Simulation summary

According to DFT (r2SCAN), (H3O)PbI3 (P63) has a volume of 30 Å³/atom.
According to r²SCAN+rVV10, NaReP2 (No. 194) has a calculated Kane energy EP of the lowest direct interband transition of 2.31 eV.
At the r²SCAN+rVV10 level, Cs2PoBr6 (P-3m1) shows a density of 4.83 g cm⁻³, an energy above the convex hull of competing phases of 22 meV/atom and an E_coh per atom of 2.74 eV atom⁻¹. Experiment gives Cs2PoBr6 (face-centered cubic, Fm-3m) a density of 4.75 g/cm³.
According to r²SCAN+rVV10, defect chalcopyrite zinc gallium selenide (No. 82) has a density of 5.21 g cm⁻³, an energy above the convex hull of competing phases of -28 meV/atom and an E_coh per atom of 3.41 eV atom⁻¹. When it is measured, the density is 5.21 g/cm³ (defect chalcopyrite, structure type marked uncertain).
At the r²SCAN+D4 level, CuNbBr3Cl3 (No. 146) shows a volume of 28 Å³/atom.
At the anisotropic Eliashberg theory in PBEsol level, KZn2As2 (I4/mmm) shows a superconducting transition temperature from anisotropic Eliashberg theory of 0.1 K.
At the DFT (r2SCAN) level, ThCoH3 (Pm-3m) shows a volume of 10 Å³/atom.
At the DFT-PBEsol level, Sr2AlSiC6 (P-6m2) (wavelength: 532, thickness: 10) shows a minimum principal-axis plasma energy ħω_p,min of 1.95 eV, a R at 532 nm of 30 %, a Q_LSP (−ε′/ε″) at 532 nm of 0.00, a CIELAB lightness of 64, a red–green coordinate a* of 8 and a b* color value (+ yellow, − blue) of -13.
According to DFT (r2SCAN), ordered Ba0.5Ca0.5ZrO3 (No. 44) has a net magnetization of 0.0 μB/atom.
According to derived from a calculation of effective masses (r²SCAN on HSE06+D3's structure, without spin-orbit coupling), CaSnI4 (No. 25) has a mean intralayer effective mass of holes with the r²SCAN functional of 0.49 m0.
At the hybrid DFT (HSE06) level, ScVO4 (P2/c) shows a calculated band-gap energy of 3.4 eV. Experimentally, ScVO4 (I41/amd) has an optical gap of 3.49 eV (77 K, lowest band of the luminescence excitation spectrum).
At the DFT (r2SCAN) level, Nb2PtAl (No. 216) shows a volume of 16 Å³/atom.
According to PBEsol, Reuss's bound at 300 K, L10 MgIn has a PBEsol Reuss bulk modulus KR at room temperature of 41 GPa.
According to hybrid DFT (HSE06), AgCdScI6 (P1) has a calculated direct gap Eg^dir of 2.96 eV.
According to DFT (r2SCAN), BaSrMg4 (P63mc) has a net magnetization of 0.0 μB/atom.
At the hybrid DFT (HSE06) level, ScTeCl (No. 59) shows a calculated direct gap Eg^dir of 1.37 eV.
According to r²SCAN+rVV10, Sr2Ag2Te (No. 164) has a net magnetization of 0.0 μB/atom.
At the DFT (r2SCAN) level, Ti2CuSb3 (No. 115) (remark: the magnetic order is undecided) shows a net magnetization of 0.1 μB/atom.
According to DFT-PBE, Pd6BTe2 (P-62m) has an E_form of -0.2 eV atom⁻¹.
At the DFT (r2SCAN) level, K2CuAs (No. 63) shows a calculated direct gap Eg^dir of 1.46 eV.
At the DFT (r2SCAN) level, Tm2UO6 (No. 71) (remark: 4f moments left out) shows a net magnetization of 0.0 μB/atom.
According to r²SCAN+rVV10, NaBa2TlPo4 (No. 121) has an E_form of -1.1 eV atom⁻¹.
According to r²SCAN+rVV10, CaTiF6 (R-3) has an E_form of -3.9 eV atom⁻¹.
At the DFT (r2SCAN) level, ZnAu2O4 (No. 70) shows an E_form of -0.5 eV atom⁻¹.